DFT-LDA run on ordered WS₁.₄Se₀.₆ (space group Cm), nanosheet, 1-layer-thick film finished: computed band gap = 1.79 eV; vs measured: WS1.4Se0.6 (alloy, P63/mmc): optical gap = 1.81 eV (1 layer, micro-photoluminescence peak)
PBEsol+DMFT run on MnAl (space group P4/mmm), bismuth on the manganese site, dopant: Bi, 6.25% finished: largest lasting moment of a d shell in the paramagnet = 2.637 μB, largest instantaneous moment of a d shell = 3.010 μB
SevenNet-l3i5 (machine-learned potential) run on Fe5Co3Pt2 (space group P4/mmm), (101) surface, 10.8 Å film finished: surface energy = 2.53 J/m2
HISS run on (11-20) PbMn₂Cl₆ surface (space group P-31m), 9.7 Å slab finished: electron affinity = 3.18 eV